Within rev-vdW-DF2, Mg2CdSn5Se8 [Pm] (+0.8% biaxial strain in the (001) plane) is found to have a volume per atom of 28.0 Å^3/atom.
Within GGA-PBE, the titanium molybdenum carbide TiMoC2 [R-3m, rhombohedral] (under 9 GPa) is found to have a volume per atom of 9.9 Å^3/atom.
Within GGA-PBEsol, ordered Mo0.5W0.5N [P-6m2, hexagonal] (P-6m2 configuration, 25% heteroatomic pairs) is found to have a volume per atom of 10.0 Å^3/atom.
ordered Hf0.5Zr1.5CN [Cm, monoclinic] was studied in PET-MAD-S 1.6 (machine-learned potential), where its volume per atom equals 12.5 Å^3/atom.
the scandium chromium tin carbide ScCr5Sn2C2 [I4/mmm, tetragonal] was studied in PET-OMat-S (machine-learned potential), where its volume per atom equals 13.7 Å^3/atom.
Within PET-OMAD-S (machine-learned potential), GeSb2Se4 [I-4m2, tetragonal] (under 3 GPa) is found to have a volume per atom of 24.1 Å^3/atom.
Within MACE-MPA-0 (machine-learned potential), the Cu-Pt compound Cu2Pt [R32, rhombohedral] is found to have a volume per atom of 13.4 Å^3/atom.
Within PET-OMat-S (machine-learned potential), the gold cobalt bismuth oxide AuCo2BiO4 [C2/m, monoclinic] ((001) biaxial strain, ε = -2%) is found to have a volume per atom of 12.0 Å^3/atom.
cubic LaAlO3 [Pm-3m] (-1.5% uniaxial strain along [110]) was studied in GGA-PBE, where its volume per atom equals 11.1 Å^3/atom. Measurements on unstrained LaAlO3 (Pm-3m) find a volume of 11.08 Å³/atom (diffraction).
Within GGA-PBEsol, SiO2 [I4/mmm, tetragonal] (under 3 GPa) is found to have a volume per atom of 17.3 Å^3/atom. As measured, SiO2 (P3221) at ambient pressure has a volume of 12.55 Å³/atom (diffraction).
Within SevenNet-l3i5 (machine-learned potential), the lanthanum manganese ruthenium silicide LaMnRuSi2 [I-4m2, tetragonal] (+1.5% uniaxial deformation along [100]) is found to have a volume per atom of 17.7 Å^3/atom.
HfSSe [P3m1, trigonal] was studied in LDA, where its volume per atom equals 21.9 Å^3/atom.
Within PET-OMat-S (machine-learned potential), ordered Sn0.5Ge0.1Si0.4 [Imm2, orthorhombic] is found to have a volume per atom of 28.2 Å^3/atom.
La2NP [R-3m, rhombohedral] ((0001) biaxial strain, ε = -3%) was studied in PET-MAD-S 1.6 (machine-learned potential), where its volume per atom equals 21.3 Å^3/atom.
Within PET-OMat-S (machine-learned potential), tetragonal TlS [I4/mcm] (at 8 GPa) is found to have a volume per atom of 22.6 Å^3/atom. In the lab, TlS (I4/mcm) at ambient pressure shows a volume of 25.76 Å³/atom (diffraction).
ordered Sn0.2Si0.3Ge0.5 [I-4m2, tetragonal] ((001) biaxial strain, ε = -2.4%) was studied in rSCAN, where its volume per atom equals 23.4 Å^3/atom.